Computed values

r2SCAN meta-GGA gives Ta2W3 (R-3m, no. 166) a length of lattice vector a of 4.548 Å, a lattice constant c of 13.92 Å, a ρ of 18.25 g/cm3, a mean nearest-neighbor separation of 2.771 Å, a shortest center-to-vertex distance in the Ta coordination polyhedron of 2.773 Å and a first-shell Ta bond distance (max.) of 2.808 Å.
r2SCAN+D3(BJ) predicts that Mo3VS2Se6 (Pm, no. 6) has a length of lattice vector a of 5.668 Å, a b of 3.269 Å, a lattice constant c of 12.69 Å, a ρ of 6.193 g/cm3, a mean nearest-neighbor separation of 2.463 Å and a conventional unit cell angle β of 90.03 °.
HSE06 hybrid DFT predicts that Sr2OTe (P4/nmm, no. 129) (under an applied pressure of 8 GPa) has a length of lattice vector a of 4.597 Å, a lattice constant c of 9.067 Å, a ρ of 5.526 g/cm3, a mean nearest-neighbor separation of 2.561 Å, a shortest center-to-vertex distance in the Sr coordination polyhedron of 2.294 Å and a first-shell Sr bond distance (max.) of 2.430 Å.
r2SCAN meta-GGA predicts that paramontroseite vanadium(IV) oxide (Pnma, no. 62) (+2% uniaxial deformation along [001]) has a length of lattice vector a of 9.197 Å, a b of 2.830 Å, a lattice constant c of 4.904 Å, a ρ of 4.316 g/cm3, a mean nearest-neighbor separation of 1.847 Å and a shortest center-to-vertex distance in the O coordination polyhedron of 1.838 Å. In the lab, VO2 (Pnma) shows a = 9.39, b = 2.93, c = 4.89 Å (diffraction, on the paper's own axes). In the lab, unstrained VO2 (paramontroseite, orthorhombic, Pnma) shows a density of 4 g/cm³.
DFT (PBEsol) predicts that CoPtAl2 (P21) (-1.5% uniaxial strain along [100]) has a length of lattice vector a of 4.644 Å, a b of 4.769 Å, a lattice constant c of 4.748 Å, a ρ of 9.728 g/cm3, a mean nearest-neighbor separation of 2.426 Å and a shortest center-to-vertex distance in the Co coordination polyhedron of 2.405 Å.
r2SCAN meta-GGA gives UCoGa5 (P4/mmm) (+2% uniaxial strain along [001]) a length of lattice vector a of 4.180 Å, a lattice constant c of 6.760 Å, a ρ of 9.076 g/cm3, a mean nearest-neighbor separation of 2.599 Å, a shortest center-to-vertex distance in the Co coordination polyhedron of 2.457 Å and a first-shell Co bond distance (max.) of 2.457 Å. In experiments on unstrained UCoGa5 (HoCoGa5 type, P4/mmm), a = 4.236, c = 6.728 Å (diffraction). In experiments on unstrained UCoGa5 (HoGa5Co type, P4/mmm), the density is 8.88 g/cm³ (single crystal, X-ray density, X-ray diffraction).
r2SCAN meta-GGA gives K2MgCoH6 (P-3m1, no. 164) (under an applied pressure of 7.5 GPa) a length of lattice vector a of 5.282 Å, a lattice constant c of 4.612 Å, a ρ of 2.495 g/cm3, a mean nearest-neighbor separation of 1.837 Å, a shortest center-to-vertex distance in the K coordination polyhedron of 2.601 Å and a first-shell K bond distance (max.) of 2.652 Å.
r2SCAN+D3(BJ) predicts that ordered HfS0.5Te1.5 (C2/m, no. 12) (+1% (100) biaxial strain) has a length of lattice vector a of 17.52 Å, a b of 3.920 Å, a lattice constant c of 13.52 Å, a ρ of 6.987 g/cm3, a mean nearest-neighbor separation of 2.698 Å and a shortest center-to-vertex distance in the Hf coordination polyhedron of 2.529 Å.